- Ba2YNbO6 (110) (Fm-3m, no. 225), film 6.0 angstroms in thickness: r2SCAN+rVV10 computed bandgap 2.68 eV; vs measured: bulk Ba2YNbO6 (Fm-3m): band gap = 3.8 eV (powder, diffuse reflectance)
- RbF (Fm-3m): HSE06@PBE computed bandgap 8.08 eV; vs measured: band gap = 10.4 eV
- MgZnO2 (P3m1), (11-20) surface, 9.8 Å film: HSE03 (remark: doubtful: differences from other cells or methods may come from unequal k-meshes, smearings or other settings) computed bandgap 3.50 eV; vs measured: Mg0.5Zn0.5O (alloy): band gap = 4.5 eV (film, metastable solid solution)
- Sn3PbSe2S2 (P4/mmm, no. 123): HSE06 computed bandgap 0.00 eV